Calculated properties

According to PET-MAD-S 1.6 (machine-learned potential), MoP2 [Cmc21] (+2% biaxial strain in the (100) plane) has a softest optical mode frequency at q = 0 (negative if unstable) of 192.1 cm-1.
According to DFT (r2SCAN), red ZnP2 (+2% isotropic strain within the (001) plane) has a softest optical mode frequency at q = 0 (negative if unstable) of 59.03 cm-1, a mean high-frequency relative permittivity of 9.019 and an orientationally averaged refractive index in the long-wavelength limit of 3.003. When unstrained ZnP2 (P41212) is measured, the refractive index is 3.28 (single crystal, at 632.8 nm, in the basal plane, 293 K).
According to hybrid DFT (HSE06), ZrNbSn [I4/mmm, No. 139] (+3% isotropic strain within the (110) plane) has a softest optical mode frequency at q = 0 (negative if unstable) of 86.00 cm-1.
According to hybrid DFT (HSE06), BaCu2O2 [I4_1/amd, No. 141] ([100], [001] shear strain component = +4.5%) has a softest optical mode frequency at q = 0 (negative if unstable) of 59.24 cm-1.
According to DFT-PBEsol, InP [P42/mnm] has a softest optical mode frequency at q = 0 (negative if unstable) of 18.88 cm-1, a directionally averaged lattice thermal conductivity κL at 300 K of 22.43 W/m·K, a κph(300 K) perpendicular to the c axis of 20.13 W/m·K, a c-axis κ_lat at 300 K of 27.02 W/m·K and an average κL at 300 K (isotopically pure) of 22.51 W/m·K. In experiments on InP (F-43m), the thermal conductivity is 68 W/(m K) (300 K, handbook value). In experiments on InP (cubic, F-43m), the thermal conductivity is 68 W/(m K) (300 K). In experiments on InP (zincblende, F-43m), the thermal conductivity is 70 W/(m K) (298 K).
At the PET-OMat-S (machine-learned potential) level, Cu2ZnGeTe4 [I-4] (+0.5% biaxial strain in the (110) plane) shows a softest optical mode frequency at q = 0 (negative if unstable) of 53.18 cm-1.
At the DFT (LDA) level, rock-salt InSe (+1% [001] uniaxial strain) shows a softest optical mode frequency at q = 0 (negative if unstable) of 91.06 cm-1.
According to DFT-PBEsol, AuAsTe4 [C2/m, No. 12] (1.5 GPa) has a softest optical mode frequency at q = 0 (negative if unstable) of 50.22 cm-1.
According to PET-OMAD-S (machine-learned potential), Re3Sn [Pm-3n] has a softest optical mode frequency at q = 0 (negative if unstable) of 29.12 cm-1.
According to DFT-PBEsol, W2Al [P-3m1, No. 164] has a softest optical mode frequency at q = 0 (negative if unstable) of 151.9 cm-1, a phonon resistivity ρph perpendicular to c at T = 300 K of 14.29 μΩ-cm, a phonon-limited resistivity along the c axis at 300 K of 20.41 μΩ-cm, an EPC constant λ of 0.549 and an electron mean free path at 300 K of 6.486 nm.
According to DFT-PBEsol, Al3B2As4Sb [R3m, No. 160] has a softest optical mode frequency at q = 0 (negative if unstable) of 33.69 cm-1.
At the DFT (LDA) level, SnSb2Te4 [R-3m, No. 166] (+1.2% isotropic strain within the (0001) plane) shows a softest optical mode frequency at q = 0 (negative if unstable) of 38.73 cm-1.
According to PET-OMat-S (machine-learned potential), GaAlN2 [P4/mmm, No. 123] (3 GPa) has a softest optical mode frequency at q = 0 (negative if unstable) of 224.8 cm-1.
At the DFT-PBEsol level, Ba2LuFeO6 [Fm-3m] (remark: not the ground state) shows a softest optical mode frequency at q = 0 (negative if unstable) of 118.9 cm-1.
According to DFT-PBEsol, RuMo3CN [Imm2, No. 44] has a softest optical mode frequency at q = 0 (negative if unstable) of 96.35 cm-1.
At the DFT-PBEsol level, Lu2Pb2O7 [Fd-3m, No. 227] shows a softest optical mode frequency at q = 0 (negative if unstable) of 71.36 cm-1 and an optical birefringence (extraordinary minus ordinary) of 0.000.
According to r2SCAN+D3(BJ), WSSe [R3m, No. 160] ((0001) in-plane biaxial strain of +1.5%, no out-of-plane cell relaxation) has a softest optical mode frequency at q = 0 (negative if unstable) of 202.7 cm-1.
According to DFT (r2SCAN), Sr3SnSe4 [Cmmm, No. 65] has a softest optical mode frequency at q = 0 (negative if unstable) of 24.79 cm-1.
At the DFT (r2SCAN) level, AgSbS [C2/m] (at 4.5 GPa) shows a softest optical mode frequency at q = 0 (negative if unstable) of 37.46 cm-1.
According to DFT (LDA), pyrite-type PtSb2 [Pa-3, No. 205] has a softest optical mode frequency at q = 0 (negative if unstable) of 75.02 cm-1.
According to PET-OMat-S (machine-learned potential), Mg4HfGeO8 [F-43m, No. 216] has a softest optical mode frequency at q = 0 (negative if unstable) of 83.70 cm-1.
According to DFT-PBEsol, LiMgPtBi [F-43m, No. 216] has a softest optical mode frequency at q = 0 (negative if unstable) of 80.08 cm-1.
At the DFT-PBEsol level, Al4As3Bi [Amm2, No. 38] (lattice fixed to that of Ga4As3Bi) shows a softest optical mode frequency at q = 0 (negative if unstable) of 34.82 cm-1.
At the MACE-MPA-0 (machine-learned potential) level, Sc3RhNi2 [P4/mmm] shows a softest optical mode frequency at q = 0 (negative if unstable) of 83.17 cm-1.